According to r2SCAN, ordered Sc$_{0.2}$In$_{0.4}$Al$_{0.4}$N (R3m) (R3m order with 20% unlike pairs) has a calculated band gap of 1.17 eV. According to PBEsol, CeMnCuGe2 (I-4m2) (remark: doubtful) has a lattice parameter c of 10.39 Å. At the PBEsol level, ordered Na$_{0.5}$Li$_{0.5}$In$_{0.5}$Ga$_{0.5}$S$_2$ (P1) shows a V/N of 23.5 Å³/atom. At the PBEsol level, TaLaPb$_2$O$_6$ (R$\bar{3}$) shows a heat of formation of -2.39 eV/atom. At the r2SCAN+D3(BJ)-ATM level, ScAgCu2F8 (I-4) (+3.6% biaxial strain in the (001) plane, other dimensions held) shows a largest local spin magnetic moment μ$_{spin}$ of 0.777 μ_B, a total energy per atom referenced to zero strain of 24.52 meV atom⁻¹ and a mean in-plane stress (negative in compression) of 8.290 GPa. According to PBEsol+DMFT, CrVW$_3$N$_5$ (R3m) (on the lattice of Nb3VCrN5) has a maximum PM-phase persistent d-shell moment of 0.450 μ_B, a highest instantaneous on-site magnetic moment of the d electrons of 1.811 μ_B and an effective mass enhancement of 1.262. At the PBEsol level, Fe$_2$CrTe$_4$ (C2/m) shows a heat of formation of -0.11 eV/atom. According to LDA, anatase-type ZrO2 (I41/amd) has a calculated band gap of 3.95 eV. In the lab, ZrO2 (P21/c) shows a band gap of 5.3 eV. At the mBJ level, Ta$_2$TiYO$_8$ (I$\bar{4}$) shows a largest local spin magnetic moment μ$_{spin}$ of 0.903 μ_B. According to PBEsol, AgLiSr$_2$P$_2$ (Pmm2) has a bulk modulus of 54 GPa. At the MS-B86bl level, La2MnCuSi4 (Amm2) shows a net magnetization of 0.36 μ_B/atom. At the PBEsol level, NaIBr2 (R-3m) shows a m$_h$* (harmonic average over directions) of 1.393 m0, a c$_{11}$ of 11.27 GPa, a c$_{12}$ of 7.66 GPa, a c$_{13}$ of 12.69 GPa and a c$_{33}$ of 52.19 GPa. At the PBEsol level, AlNiLa$_2$O$_6$ (R$\bar{3}$) shows a calculated band gap of 0.00 eV. At the HSE06 level, Cd2Pb3Sn3S8 (Pmm2) (+1% uniaxial strain along [100]) shows a calculated band gap of 0.19 eV. According to PBEsol, NiV$_6$P (P$\bar{3}$) has a V/N of 12.1 Å³/atom. According to r2SCAN+rVV10, ordered Zr$_{0.5}$Ti$_{0.5}$Se$_2$ (P2/m) has a heat of formation of -1.42 eV/atom.